{"formula": "PtSiTa", "sg": "F-43m, No. 216", "case": "under an applied pressure of 16 GPa", "xc": "SevenNet-0 (machine-learned potential)", "average volume per atom [Å3/atom]": 16.6}
{"formula": "AsO4Ta", "sg": "Cmmm, No. 65", "case": "under an applied pressure of 3 GPa", "xc": "LDA", "me* [m_0]": 0.29}
{"formula": "platinum(IV) selenide (PtSe2)", "case": "two-dimensional (2D) nanosheet, +1.5% equibiaxial in-plane strain", "xc": "PBEsol", "mean NN distance [angstrom]": 2.511, "out-of-plane distance between the outermost atoms [angstrom]": 2.535, "minimum first-shell distance around Pt [angstrom]": 2.511, "maximum first-shell Pt–neighbour separation r_max [angstrom]": 2.511}
{"formula": "GaP", "sg": "R-3m", "case": "+2% biaxial strain in the (11-20) plane", "lab value": "unstrained GaP (F-43m): volume = 20.24 Å³/atom (diffraction)", "xc": "GFN1-xTB (tight binding)", "average volume per atom [Å3/atom]": 24.2}
{"formula": "FeO6Sr2Ti", "sg": "Fm-3m, No. 225", "xc": "LAK", "remark": "doubtful", "DOS near EF (about ±0.2 eV) [states/eV per atom]": 0.141, "spin polarization near EF [%]": 98.46, "largest atomic spin magnetic moment [μ_B]": 3.599}
{"formula": "MnP-type rhodium monogermanide", "case": "[100] axis strained uniaxially by +1.6%", "lab value": "RhGe (orthorhombic MnP-type, Pnma): a = 5.704, b = 3.215, c = 6.504 Å (Pnma setting, single crystal X-ray diffraction, on the paper's own axes); unstrained RhGe (Pnma): density = 9.7 g/cm³ (experimental, not X-ray)", "xc": "r2SCAN", "cell length a [angstrom]": 5.751, "lattice parameter b [angstrom]": 3.272, "lattice parameter c [angstrom]": 6.439, "ρ_calc [g/cm³]": 9.624, "mean NN distance [angstrom]": 2.478, "minimum first-shell distance around Ge [angstrom]": 2.478}
{"formula": "Ni3RuSi4", "sg": "Pm, No. 6", "xc": "GFN1-xTB (tight binding)", "average volume per atom [Å3/atom]": 14.2}
{"formula": "PbS2Sn", "sg": "C2/m, No. 12", "xc": "rev-vdW-DF2", "average volume per atom [Å3/atom]": 25.5}
{"formula": "Ni3Pd", "sg": "Cmmm, No. 65", "xc": "MACE-MPA-0 (machine-learned potential)", "G_Hill [GPa]": 87.27, "Hill Young's modulus EH [GPa]": 228.2}
{"formula": "ordered Mg0.5Zn0.5SnO3", "sg": "R3, No. 146", "xc": "HSE06@PBE", "theoretical band gap Eg [eV]": 3.51}
{"formula": "PdBi2", "sg": "Pnnm", "xc": "MACE-MPA-0 (machine-learned potential)", "formation energy [eV/atom]": -0.23}
{"formula": "HfZr2N3", "sg": "Cmcm", "case": "-2% biaxial strain in the (001) plane", "xc": "LAK", "DOS near EF (about ±0.4 eV) [states/eV per atom]": 0.283}
{"formula": "AlCo2Cu", "sg": "P4/mmm, No. 123", "xc": "PW91", "magnetic moment per atom [μB/atom]": 0.32}
{"formula": "trisodium thioantimonite (Na3SbS3)", "sg": "R3c, No. 161", "xc": "HSE06@PBE", "theoretical band gap Eg [eV]": 3.28}
{"formula": "titanium orthosilicate (TiSiO4)", "sg": "Pmma, No. 51", "xc": "HSE06", "theoretical lowest direct bandgap [eV]": 4.948}
{"formula": "TiGeSi2O8", "sg": "Immm", "case": "+1% biaxial strain in the (100) plane", "xc": "rSCAN", "theoretical band gap Eg [eV]": 2.14}